Computed values

B3PW91 run on AlBN2 (P-4m2, no. 115), external pressure of 2.5 GPa finished: calculated smallest direct gap = 4.891 eV
SCAN run on Zn2SSe (P-4m2, no. 115), external pressure of 1.5 GPa (remark: doubtful: the cell isn't fully relaxed) finished: calculated smallest direct gap = 2.238 eV
r2SCAN meta-GGA run on Cs3As2Cl9 (P-3m1, no. 164) finished: calculated smallest direct gap = 2.770 eV
HSE06 hybrid DFT run on Cs3NaAuI2Cl (Pm, no. 6) finished: calculated smallest direct gap = 3.915 eV
RS-DDH run on CdZn2STeSe (C2, no. 5) finished: calculated smallest direct gap = 1.871 eV
r2SCAN0 run on tiemannite (HgSe), biaxially strained by -3% in the (111) plane, cell otherwise fixed finished: calculated smallest direct gap = 0.737 eV, mean in-plane stress, positive in tension = -4.286 GPa [measured: unstrained HgSe (F-43m): band gap 0.0 eV (zero-gap material)]
MS2 run on LiZrRuBi (F-43m, no. 216), same cell size and shape as LiZrRuSb finished: calculated smallest direct gap = 1.661 eV
r2SCAN+D3(BJ) run on HOF (P2_12_12_1, no. 19), external pressure of 2 GPa finished: calculated smallest direct gap = 4.271 eV
HSE06 hybrid DFT run on MgSn2Se3 (P-3m1, no. 164) finished: calculated smallest direct gap = 0.322 eV
DFT-LDA run on CsSrTlI6 (P312, no. 149), same cell size and shape as CsSrInI6 finished: calculated smallest direct gap = 0.942 eV
r2SCANh run on MgZrIrIn (F-43m), +1.5% biaxial strain in the (001) plane finished: calculated smallest direct gap = 1.971 eV, energy relative to the unstrained cell = 3.021 meV/atom, mean in-plane stress, positive in tension = 1.925 GPa
DD-r2SCANH run on CaAl2S4 (I422, no. 97) finished: calculated smallest direct gap = 5.463 eV [measured: CaAl2S4 (Fddd): band gap 4.83 eV (single crystal, 13 K, optical absorption)]
HSE12 run on InGaS2 (R3m, no. 160), +1% uniaxial deformation along [0001] finished: calculated smallest direct gap = 2.386 eV
r2SCAN+rVV10 run on Zn2InNO2 (Cmc2_1, no. 36) finished: calculated smallest direct gap = 0.660 eV
GW (G₀W₀@r2SCAN) run on In4GaP3As2 (Imm2) finished: calculated smallest direct gap = 0.971 eV
ωB97X run on Kr (P6_3/mmc, no. 194) finished: calculated smallest direct gap = 12.92 eV [measured: Kr (solid, Fm-3m): band gap 11.7 eV]
r2SCAN meta-GGA run on CdZnHg2STe3 (Amm2, no. 38), -1.6% isotropic strain within the (001) plane finished: calculated smallest direct gap = 0.205 eV
r2SCANh run on Cu2CdGeSe3Te (Cm, no. 8), -0.5% uniaxial deformation along [010] finished: calculated smallest direct gap = 0.677 eV
HSE06 hybrid DFT run on MgCdO2 (Pmmn), on the lattice of MgZnO2 finished: calculated smallest direct gap = 4.221 eV
HSE06 hybrid DFT run on wurtzite ZnO, +4.5% shear deformation between [1-100] and [11-20] finished: calculated smallest direct gap = 2.452 eV, energy relative to the unstrained cell = 3.458 meV/atom, shear stress = 2.067 GPa [measured: unstrained ZnO (P63mc): band gap 3.3 eV (298 K)]
HSE06 hybrid DFT run on Zn6S3Se2Te (P3m1, no. 156), -0.75% isotropic strain within the (0001) plane finished: calculated smallest direct gap = 1.195 eV, energy relative to the unstrained cell = 1.040 meV/atom, mean in-plane stress, positive in tension = -1.000 GPa
HSE06+D3(BJ) run on In3GaTe2Se2 (R3m, no. 160), +1.5% shear deformation between [1-100] and [11-20] finished: calculated smallest direct gap = 0.522 eV, energy relative to the unstrained cell = 0.514 meV/atom, shear stress = 0.370 GPa
HISS run on ZnIn2SeS3 (Cm) finished: calculated smallest direct gap = 2.677 eV
DFT-LDA run on MgCd3SeTe3 (Pm, no. 6), same cell size and shape as MgCd3STe3 finished: calculated smallest direct gap = 0.498 eV
HSE06 hybrid DFT run on InGa2AlAs4 (P-42m, no. 111) finished: calculated smallest direct gap = 1.248 eV
r2SCAN meta-GGA run on PbAg2Se2 (P-3m1, no. 164) finished: calculated smallest direct gap = 0.734 eV
TASK run on InGa2Sb3 (C222, no. 21) finished: calculated smallest direct gap = 0.397 eV
optB86b-vdW run on BaNiO3 (P6_3mc, no. 186), -3% uniaxial deformation along [11-20] finished: calculated smallest direct gap = 1.143 eV
HSE06 hybrid DFT run on LuScCS (R3m, no. 160) (remark: doubtful) finished: calculated smallest direct gap = 0.999 eV
evGW0@r2SCAN run on zinc blende AlN finished: calculated smallest direct gap = 6.433 eV [measured: AlN (F-43m): smallest direct gap 5.93 eV (film, spectroscopic ellipsometry)]
r2SCAN meta-GGA run on In3Al2PAs4 (R3m, no. 160) finished: calculated smallest direct gap = 0.945 eV
HSE06 hybrid DFT run on In4PAs3 (P3m1, no. 156) finished: calculated smallest direct gap = 0.597 eV